DFT results

Formula	Space group	Case	Method	Remark	Cell volume per atom [A^3/atom]	measured
orthorhombic Mo6 Nb1 W5	Immm	-	PBEsol	-	15.6	-
hexagonal Al6 Ga2 Mn1	P-62m	ordered P-62m structure with 67% unlike-atom pairs	PET-OMat-S (machine-learned potential)	not the ground state	15.8	-
triclinic C4H5N3O2	P1	8 GPa	PET-MAD-S 1.6+D3(BJ) (machine-learned potential)	-	7.3	C4H5N3O2 (P1) at ambient pressure: volume = 9.69 Å³/atom (105 K, diffraction)
monoclinic C4 Mn1 N1 S5	C2/c	-	rVV10	-	22.1	-